DFT results

compound; space group; case; experiment; theory; remark; result
InAl2P3; Cc; S substituting for P (site 3 of 3), 1 in 24; -; HSE06 hybrid DFT; -; "computed width of the largest electronic gap close to E_F 2.256 eV; computed energy separation between the highest filled and lowest empty states 0.000 eV"
CdCaRb2F6; No. 225; Hg_Cd, 1 in every 4 substituted; -; HSE06 hybrid DFT; -; "computed width of the largest electronic gap close to E_F 5.783 eV; computed energy separation between the highest filled and lowest empty states 5.783 eV"
indium disilicate; No. 227; -; -; DD-RSH-CAM; -; "computed width of the largest electronic gap close to E_F 5.018 eV; computed energy separation between the highest filled and lowest empty states 5.018 eV"
Ga6InSb7; No. 1; In_Ga^{0} (site 1 of 6), 28-atom host supercell; -; HSE06 hybrid DFT; -; "computed width of the largest electronic gap close to E_F 0.764 eV; computed energy separation between the highest filled and lowest empty states 0.764 eV"
MnCsF4; No. 85; -; ordered moment = 4 μB (for Mn, 2.2 K, neutron powder diffraction); HSE06 hybrid DFT; -; "computed width of the largest electronic gap close to E_F 4.050 eV; computed energy separation between the highest filled and lowest empty states 4.050 eV; max. atomic spin moment m_s 3.455 Bohr magnetons"
Zn2HgCdS4; No. 82; Hg_Cd^{0}, 32-atom host supercell; -; HSE06 hybrid DFT; -; "computed width of the largest electronic gap close to E_F 1.965 eV; computed energy separation between the highest filled and lowest empty states 1.965 eV"
K3NbSeTe3; R3m; -; -; GW (G₀W₀@r2SCAN); -; "computed width of the largest electronic gap close to E_F 2.333 eV; computed energy separation between the highest filled and lowest empty states 2.333 eV"
rutile tin dioxide; -; P_O, 6.25% P doping; undoped SnO2 (rutile, P42/mnm): band gap = 3.7 eV (0 K); DD-r2SCANH; -; "computed width of the largest electronic gap close to E_F 2.528 eV; computed energy separation between the highest filled and lowest empty states 2.528 eV; total spin moment per cell 1 Bohr magnetons; max. atomic spin moment m_s 0.544 Bohr magnetons"
Al3Ga2InAs6; No. 146; Si_As (site 2 of 4), 1 in every 24 substituted; -; mBJ; -; "computed width of the largest electronic gap close to E_F 1.521 eV; computed energy separation between the highest filled and lowest empty states 0.000 eV"
Sr2Bi2O2Se3; C2/m; -; -; AK13; -; "computed width of the largest electronic gap close to E_F 1.935 eV; computed energy separation between the highest filled and lowest empty states 1.935 eV"
orthorhombic iron disilicide; -; -; band gap = 0.85 eV (orthorhombic β, 298 K, direct); HSE06 hybrid DFT; -; "computed width of the largest electronic gap close to E_F 1.614 eV; computed energy separation between the highest filled and lowest empty states 1.614 eV"
InRuBa2O6; No. 225; Cl_O, 1 in every 18 substituted; -; B1WC; "not the ground state; doubtful"; computed width of the largest electronic gap close to E_F 1.069 eV